DFT results

Q: What does r²SCAN0 give for As1 S1 (space group C2/c) (external pressure of 4.5 GPa)?
A: The theoretical band gap is 2.31 eV.
In the lab, As1 S1 (P21/c) at ambient pressure shows a band gap of 2.4 eV (single crystal, photoconductivity threshold).

Task: estimate the HSE06@PBE result for low-cristobalite AlPO4 (space group C2221).
Answer: theoretical band gap 7.49 eV
Measurements on AlPO4 (phase not stated) find an optical gap of 8.1 eV.

Q: What does GGA-PBEsol give for NaLuTe2 (space group R-3m)?
A: The formation energy is -1.24 eV per atom.

Task: estimate the HSE06 result for Li2BaPH (space group Cmcm).
Answer: theoretical smallest direct gap 1.909 eV

Task: estimate the HSE06 result for Al7 As6 Ga1 N2 (space group Pm) (remark: doubtful: it includes the strain energy of another functional's geometry).
Answer: formation energy -0.53 eV per atom

Task: estimate the CHGNet 0.3.0 (machine-learned potential) result for barium nickel oxide (Ba3Ni2O5) (space group Immm) (remark: without LO-TO splitting).
Answer: highest zone-center phonon frequency 382 cm⁻¹

Q: What does r²SCAN give for cobalt zirconium nitride (CoZr4N5) (space group I4/m) (antiferromagnetic order between adjacent (001) planes)?
A: The density is 7.018 g/cm³ and the mean distance to the nearest neighbour is 2.234 Å.

Task: estimate the r²SCAN result for F1 H1 La2 S2 (space group Pmmn).
Answer: energy relative to the P-6m2 order -3.535 meV/atom

Task: estimate the PBEsol+DMFT result for intermetallic IrCo7 (space group Fm-3m).
Answer: theoretical band gap 0.00 eV

Task: estimate the GGA-PBEsol result for titanium platinum nickel silicide (Ti3Pt2NiSi3) (space group P3m1).
Answer: formation energy -0.91 eV per atom

Q: What does PET-OMat-S (machine-learned potential) give for Ga2Al2NSb3 (space group Cm) (remark: without LO-TO splitting)?
A: The highest zone-center phonon frequency is 567 cm⁻¹.

Task: estimate the LDA result for TaNb2 (space group Cmmm) (remark: doubtful: it includes the strain energy of another functional's geometry).
Answer: formation energy 0.02 eV per atom